cubic lanthanum(III) oxide; hybrid DFT (HSE06) (remark: without LO-TO splitting); highest optical phonon frequency at Γ: 520 cm-1; vs experiment: La2O3 (P-3m1): highest zone-centre phonon 408 cm⁻¹ (single crystal, Raman spectroscopy)
RuHf29N40 (C2/m, no. 12); DFT (r2SCAN); bulk modulus K: 209 GPa